Simulation summary

According to WC, NiAs-type chromium antimonide (biaxial ε_∥ = +3.6%, (10-10) plane) has a net moment of 1.44 μB/atom. At the Stillinger-Weber (force field) level, a 2D slab of Mo2S3Te (both in-plane lattice constants changed by +3%) shows an energy relative to the unstrained cell of 17.93 meV/atom and a mean in-plane stress, positive in tension of 2.935 N/m. At the GGA-PBEsol level, H2HfWO6 (R-3) (lattice parameters set to H2TiWO6 values) shows a mean distance to the nearest neighbour of 1.516 Å and a mean distance from the Hf site to its 6 nearest neighbours of 2.044 Å. According to GGA-PBEsol, MnCoNi2 (Pmmm) (-2.4% uniaxial deformation along [100], cell otherwise fixed) has a mean distance to the nearest neighbour of 2.402 Å, a shortest distance from Ni to its first shell of neighbours of 2.402 Å and a longest distance from Ni to its first shell of neighbours of 2.521 Å. At the GGA-PBEsol level, Mg3Cd3Sb4 (P-42m) (under 6 GPa pressure) shows a lattice constant a of 6.455 Å, a lattice constant c of 6.257 Å, a density of 5.714 g/cm³, a mean distance to the nearest neighbour of 2.754 Å, a shortest distance from Sb to its first shell of neighbours of 2.734 Å and a longest distance from Sb to its first shell of neighbours of 2.801 Å. At the GGA-PBEsol level, KS3I (R3m) shows a volume of 28.9 Å³/atom. At the GGA-PBE level, strontium iodide (Fm-3m) shows a hole mass (harmonic mean over directions) of 0.637 m_e. According to GGA-PBE, YCd2 (P6/mmm) (biaxial ε_∥ = +4.5%, (11-20) plane) has a strain normal to the (11-20) plane of -2.596 %. At the GW (G0W0@LDA) level, InAl2Sb3 (P3m1) shows a calculated smallest direct gap of 1.073 eV. According to vdW-DF2, Cr3Ga (Pm-3n) has a density of states within about 0.2 eV of the Fermi level of 0.686 states/eV per atom. At the GGA-PBEsol level, GaAl7P8 (Pm) shows a calculated smallest direct gap of 1.727 eV. At the GW (G0W0@LDA) level, wurtzite SiGe (P63mc) shows a calculated smallest direct gap of 0.821 eV. At the GGA-PBEsol level, MgZnO2 (C2/m) ([100] axis strained uniaxially by -1.2%) shows a lattice constant a of 9.833 Å, a lattice constant b of 3.007 Å, a lattice constant c of 8.489 Å, a density of 5.329 g/cm³, a mean distance to the nearest neighbour of 2.104 Å and a shortest distance from O to its first shell of neighbours of 2.094 Å. According to Stillinger-Weber (force field), HgZnS2 (P3m1) (P3m1 order with 12% unlike pairs) has a volume of 22.3 Å³/atom. At the PBE+D3 level, Cd2ZnTe3 (Cm) (ordered, space group Cm) shows a mean electron mass of 0.07 m_e. At the LAK level, BiAlO3 (R3m) (remark: doubtful: it includes the strain energy of another functional's geometry) shows an energy of formation of -2.31 eV/atom. According to rev-vdW-DF2, WMoS2Se2 (Pm) has a hole mass (harmonic mean over directions) of 0.836 m_e. At the GGA-PBEsol level, β-lead fluoride (biaxial ε_∥ = +3%, (111) plane) (remark: without LO-TO splitting) shows a top optical phonon of 248 cm-1. When unstrained PbF2 (Fm-3m) is measured, the highest zone-centre phonon is 257 cm⁻¹ (300 K, Raman scattering). At the Stillinger-Weber (force field) level, Hg7S6Se (R3m) shows a shear modulus (Hill average) of 23.30 GPa, a Young's modulus (Hill average) of 62.53 GPa, an elastic constant C11 of 100.1 GPa, an elastic constant C12 of 50.72 GPa, an elastic constant C13 of 46.95 GPa and an elastic constant C33 of 103.4 GPa. According to r²SCAN, Na2CdSe2O6 (R-3m) (remark: doubtful: it includes the strain energy of another functional's geometry) has an energy of formation of -1.33 eV/atom. According to r²SCAN, nickel selenide (P4_2/mmc) ([001] axis strained uniaxially by +3%) has a volume of 18.6 Å³/atom. When unstrained NiSe (P63/mmc) is measured, the volume is 15.51 Å³/atom (diffraction). According to GLLB-SC, rocksalt lithium chloride (Fm-3m) has a calculated smallest direct gap of 10.38 eV. Experimentally, it has an optical gap of 8.6 eV (lowest absorption peak). At the PBE+U level, AuV3O8 (P2_1/m) shows a net moment of 0.00 μB/atom. According to AM05, Pt4SiGe3 (R3) has a density of states at the Fermi level of 0.241 states/eV per atom.